DFT results

According to r²SCAN, Al₆CoSi₂ [#157] has an a of 6.545 angstrom and a lattice parameter c of 3.668 angstrom.
At the r²SCAN+D3(BJ)-ATM level, GaHf₂N(11-20) surface [#160] (7.9-Å-thick slab) (remark: doubtful: it includes the strain energy of another functional's geometry) shows a specific surface energy of 2.24 J m-2.
At the r²SCAN level, MgSc2Au2 [P4/mbm] shows an E_f of -0.76 eV/atom.
According to OFR2, the Pd_Pt defect in SnPt₃Ca₂ [#166] (1 out of 12) (remark: doubtful: it includes the strain energy of another functional's geometry) has a substitution energy E_sub of 0.28 eV.
At the r²SCAN level, WMoSr₂O₈ [#119] shows a volume of 16.9 Å³ per atom.
According to HSE, the Br_Te defect in Ca₂TeCl₂ [#164] (1 out of 6) (remark: doubtful: it includes the strain energy of another functional's geometry) has a substitution energy E_sub of 1.32 eV.
According to GGA-PBEsol, Al₃FeMn₂ [#123] has a near-Fermi-level density of states (DOS, window half-width ≈ 0.4 eV) of 0.872 states/eV per atom, a spin polarisation in the vicinity of the Fermi level of -37.87 % and a maximum local spin moment of 2.046 μ_B.
At the HSE level, Au₂Sr₄N(100) surface [#139] (12.6-Å-thick slab) (remark: doubtful: it includes the strain energy of another functional's geometry) shows a specific surface energy of 0.45 J m-2.
According to HSE, monoclinic lead selenate(001) surface (7.0-Å-thick slab) has a calculated band-gap energy of 4.96 eV. As measured, bulk PbSeO4 (P21/c) has a band gap of 4.3 eV (powder, diffuse reflectance).
At the GGA-PBEsol level, the Pb_Mg defect in Mg₃Ba₄ [#65] (1 out of 12) shows a substitution energy E_sub of -1.07 eV.
According to HSE, the neutral V_Ni defect (10-fold site) in Sn₂Ni₈Sb [#71] (33-atom supercell, elemental reference states) (remark: doubtful: it includes the strain energy of another functional's geometry) has an E_form of 0.62 eV.
According to GFN1-xTB (tight binding), the neutral V_S defect (site 3 of 4) in MoNbS₂Se₂ [#6] (supercell size: 24 atoms) (remark: doubtful: it relaxed to a cell whose proportions differ from the given one's by over 8%) has a near-Fermi-level density of states (DOS, window half-width ≈ 0.4 eV) of 0.668 states/eV per atom.
According to HSE, Ir₆Zr₂B [#225] has a volume of 14.5 Å³ per atom.
According to PET-OMAD-S (machine-learned potential), the (001) surface of Mg2Sc2Zr [I4/mmm] (11.0 Å film) has a specific surface energy of 0.73 J m-2.
According to HSEsol, Ca3RuFe2O9 [P-3m1] has a calculated band-gap energy of 0.00 eV.
According to rev-vdW-DF2, Sc3Rh2Al [P4/mmm] (remark: doubtful: it includes the strain energy of another functional's geometry) has an E_f of -0.87 eV/atom.
At the LAK level, AuAgRb₂H₆(100) surface [#139] (11.7-Å-thick slab) shows an electron affinity of 1.98 eV.
According to GGA-PBEsol, In₂AuBaSi(100) surface [#107] (6.9-Å-thick slab) has a near-Fermi-level density of states (DOS, window half-width ≈ 0.2 eV) of 0.473 states/eV per atom.
At the r²SCAN level, the neutral Mo_Y defect (site 1 of 2) in Y₂SiMoO₈ [#5] (supercell size: 24 atoms) shows an average outward breathing displacement of the defect's nearest neighbours of -0.038 angstrom and a largest displacement of a host atom of 0.264 angstrom.
According to GGA-PBEsol, the neutral V_O defect (site 1 of 3) in FeNa₄O₃ [#9] (32-atom supercell, elemental reference states) has an E_form of 4.54 eV.
At the r²SCAN level, Sc3Pd2In3 [P-62m] shows an a of 7.448 angstrom and a lattice parameter c of 3.379 angstrom.
At the PET-OMAD-S (machine-learned potential) level, Ge₃Si₃C₈ [#160] shows a bulk modulus of 203 GPa.
At the DFT-LDA level, O substituting for F in K3H2F [I4/mmm] (1 in 9) shows a total spin moment ms of the cell of 0.999 μ_B and a maximum local spin moment of 0.642 μ_B.
At the HSE level, Co₄Ru₃NiSi₃Ge [#6] shows an E_f of -0.21 eV/atom.
At the HLE16 level, a neutral P vacancy in CaMgPO4F [C2/c] (48-atom cell) shows a total spin moment ms of the cell of 0.999 μ_B and a maximum local spin moment of 0.632 μ_B.
At the GGA-PBEsol level, Pt₄Fe₃Ti₂(001) surface [#12] (15.3-Å-thick slab) shows a specific surface energy of 2.63 J m-2.
According to GGA-PBEsol, a neutral Cu-on-Te antisite in Cu2ZnSiSe3Te [Cm] (32-atom cell, from the pure elements) has an E_form of 2.58 eV.
At the vdW-DF2 level, a (001)-oriented surface of SnO₂ (stannic oxide) [#62] (16.9-Å-thick slab) (remark: doubtful: it includes the strain energy of another functional's geometry) shows a specific surface energy of 0.69 J m-2.
According to r²SCAN, the neutral Cu_Pt defect (11-fold site) in CuPt₅P [#123] (28-atom supercell, elemental reference states) has an E_form of -0.01 eV.
At the HSE level, BeCd2SeTe2 [Imm2] shows a calculated widest DOS gap near the Fermi level EF of 1.781 eV and a calculated E_gap (HOMO-LUMO) of 1.781 eV.
At the HSE06+D3(BJ) level, Sn₄Zr₂S₅ClSe₆ [#156] (middle pair) shows a calculated widest DOS gap near the Fermi level EF of 0.776 eV and a calculated E_gap (HOMO-LUMO) of 0.000 eV.
At the HSE level, perovskite GaLuO₃(100) surface (11.0-Å-thick slab) shows an ionization potential of 7.25 eV.